Compound	Symmetry	System	lab value	Theory	Result
Pt1 Ru5	P6̄m2, No. 187	-	-	PBE	lattice constant a 2.735 Å; lattice constant c 13.06 Å; density 13.75 g/cm³; mean distance to the nearest neighbour 2.642 Å; shortest distance from Ru to its first shell of neighbours 2.611 Å; longest distance from Ru to its first shell of neighbours 2.784 Å
Cs2 Ni1 Sb2	Cmcm, No. 63	-	-	PBE	lattice constant a 7.843 Å; lattice constant b 14.83 Å; lattice constant c 6.661 Å
TiPt3SSe7	Pm	-	-	r2SCAN+D3(BJ)	lattice constant a 6.246 Å; lattice constant b 3.652 Å; lattice constant c 11.25 Å; density 7.880 g/cm³; mean distance to the nearest neighbour 2.467 Å; β of the conventional cell 90.40 °
As2 Fe1 Mg2 O8	P2₁/c, No. 14	-	-	PBE+U	lattice constant a 5.388 Å; lattice constant b 8.528 Å; lattice constant c 9.210 Å; β of the conventional cell 120.2 °
C1 N3 Ti4	C2/m, No. 12	-2% (010) biaxial strain	-	PBE	lattice constant a 9.819 Å; lattice constant b 3.051 Å; lattice constant c 5.121 Å; density 5.396 g/cm³; mean distance to the nearest neighbour 2.088 Å; shortest distance from Ti to its first shell of neighbours 2.083 Å
ordered W₀.₅Mo₀.₅SSe	P3̄m1, No. 164	[11̄00] axis strained uniaxially by -0.5%	-	r2SCAN+D3(BJ)	lattice constant a 3.222 Å; lattice constant c 25.44 Å; density 7.265 g/cm³; mean distance to the nearest neighbour 2.443 Å; shortest distance from Mo to its first shell of neighbours 2.403 Å; longest distance from Mo to its first shell of neighbours 2.519 Å
theta-aluminum(III) oxide	-	[001] axis strained uniaxially by -1%	Al2O3 (C2/m): a = 11.854, b = 2.904, c = 5.622 Å (neutron powder diffraction, on the paper's own axes); unstrained Al2O3 (θ, C2/m): density 3600 kg/m³, or 3.6 g/cm³ (approximate value)	PBEsol	lattice constant a 11.87 Å; lattice constant b 2.920 Å; lattice constant c 5.581 Å; density 3.604 g/cm³; mean distance to the nearest neighbour 1.789 Å; shortest distance from O to its first shell of neighbours 1.756 Å
NbP (niobium monophosphide)	I4₁md, No. 109	-	a = 3.34, c = 11.408 Å (β), density 6.5 g/cm³ (tetragonal, 298 K)	PBE	lattice constant a 3.344 Å; lattice constant c 11.44 Å; density 6.434 g/cm³; mean distance to the nearest neighbour 2.541 Å
ordered Ge₀.₇₅Si₀.₂₅	P3̄m1, No. 164	-	-	PBEsol	lattice constant a 3.967 Å; lattice constant c 12.99 Å; density 4.612 g/cm³; mean distance to the nearest neighbour 2.411 Å
C1 Ge1 Si2	R3m, No. 160	[0001] axis strained uniaxially by -1.5%	-	PBE	lattice constant a 3.460 Å; lattice constant c 17.72 Å; density 3.818 g/cm³; mean distance to the nearest neighbour 2.039 Å; shortest distance from Ge to its first shell of neighbours 2.283 Å; longest distance from Ge to its first shell of neighbours 2.373 Å
CrCo2Al	Fm-3m	+1% biaxial strain in the (111) plane	unstrained CrCo2Al (Heusler, Fm-3m): a = 5.727 Å	PBEsol	lattice constant a 5.664 Å; density 7.196 g/cm³; mean distance to the nearest neighbour 2.426 Å; shortest distance from Co to its first shell of neighbours 2.425 Å; longest distance from Co to its first shell of neighbours 2.462 Å; strain normal to the (111) plane -0.529 %
As1 Bi1 F12 Li2	P1̄, No. 2	-	-	PBE	lattice constant a 5.279 Å; lattice constant b 5.495 Å; lattice constant c 9.159 Å; density 3.934 g/cm³; mean distance to the nearest neighbour 1.915 Å; shortest distance from Li to its first shell of neighbours 2.008 Å
O4 Ta1 Tl1	Cmc2₁, No. 36	+1.6% (001) biaxial strain	-	PBE	lattice constant a 3.814 Å; lattice constant b 16.67 Å; lattice constant c 5.527 Å; density 8.493 g/cm³; mean distance to the nearest neighbour 2.055 Å; shortest distance from Tl to its first shell of neighbours 2.307 Å
NaNiO2	Cmcm	spins alternating (110) planes	NaNiO2 (monoclinic low-temperature form, C2/m): density 4.72 g/cm³	PBEsol	lattice constant a 3.015 Å; lattice constant b 5.019 Å; lattice constant c 10.42 Å; density 4.798 g/cm³; mean distance to the nearest neighbour 2.006 Å
H3 Li2 Na1	P3̄m1, No. 164	[112̄0] axis strained uniaxially by -1%	-	PBEsol	lattice constant a 3.023 Å; lattice constant c 7.433 Å; density 1.133 g/cm³; mean distance to the nearest neighbour 2.099 Å; shortest distance from Li to its first shell of neighbours 2.063 Å; longest distance from Li to its first shell of neighbours 2.088 Å
zinc-blende Sn₀.₅Ge₀.₅	-	[111] axis strained uniaxially by -0.5%	-	PBE	lattice constant a 6.208 Å; density 5.311 g/cm³; mean distance to the nearest neighbour 2.685 Å; shortest distance from Sn to its first shell of neighbours 2.685 Å; longest distance from Sn to its first shell of neighbours 2.689 Å; mean transverse strain 0.105 %
ordered Hf₀.₅Ti₀.₅O₂	I4̄m2, No. 119	-	Hf0.5Ti0.5O2 (Pbcn): density 7.21 g/cm³	LDA	lattice constant a 3.850 Å; lattice constant c 9.955 Å; density 6.535 g/cm³; mean distance to the nearest neighbour 1.963 Å; shortest distance from O to its first shell of neighbours 1.953 Å; longest distance from O to its first shell of neighbours 2.122 Å
Co6 Ge3 Mg1 Si3	P6̄m2, No. 187	+2.4% (0001) biaxial strain	-	PBE	lattice constant a 5.114 Å; lattice constant c 7.467 Å; density 6.677 g/cm³; mean distance to the nearest neighbour 2.381 Å; shortest distance from Ge to its first shell of neighbours 2.417 Å; longest distance from Ge to its first shell of neighbours 2.649 Å
F6 Mn1 Tl3	R3̄, No. 148	-	-	PBE+U	lattice constant a 10.73 Å; lattice constant c 12.34 Å
B2 Co2 Fe1 Ni1	Fmm2, No. 42	-	-	PBEsol	lattice constant a 4.160 Å; lattice constant b 7.051 Å; lattice constant c 6.950 Å; density 8.277 g/cm³; mean distance to the nearest neighbour 2.102 Å; shortest distance from B to its first shell of neighbours 2.080 Å
stannite Cu₂CoSiS₄	-	-0.8% (001) biaxial strain	unstrained Cu2CoSiS4 (I-42m): a = 5.264, c = 10.316 Å (X-ray powder diffraction); unstrained Cu2CoSiS4 (tetragonal, I-42m): density 3.96 g/cm³ (calculated from X-ray cell)	r2SCAN	lattice constant a 5.144 Å; lattice constant c 10.53 Å; density 4.083 g/cm³; mean distance to the nearest neighbour 2.199 Å; shortest distance from S to its first shell of neighbours 2.152 Å; longest distance from S to its first shell of neighbours 2.291 Å
H2 K1 O3 P1 S1	Cm, No. 8	+3% (100) biaxial strain	H2 K1 O3 P1 S1 (Cm): a = 6.549, b = 6.317, c = 5.894 Å (293 K, X-ray diffraction, on the paper's own axes)	PBEsol	lattice constant a 6.328 Å; lattice constant b 6.442 Å; lattice constant c 6.085 Å; density 2.163 g/cm³; mean distance to the nearest neighbour 1.507 Å; shortest distance from K to its first shell of neighbours 2.846 Å
NbTiSi2	Cmmm	-	-	PBE	lattice constant a 3.578 Å; lattice constant b 4.539 Å; lattice constant c 7.545 Å; density 5.338 g/cm³; mean distance to the nearest neighbour 2.582 Å
CaF2-type cobalt disilicide	-	-1.5% (111) biaxial strain	unstrained CoSi2 (CaF2 type, Fm-3m): a = 5.363 Å, density 4.92 g/cm³	r2SCAN	lattice constant a 5.282 Å; density 5.190 g/cm³; mean distance to the nearest neighbour 2.282 Å; shortest distance from Co to its first shell of neighbours 2.282 Å; longest distance from Co to its first shell of neighbours 2.304 Å; strain normal to the (111) plane 1.231 %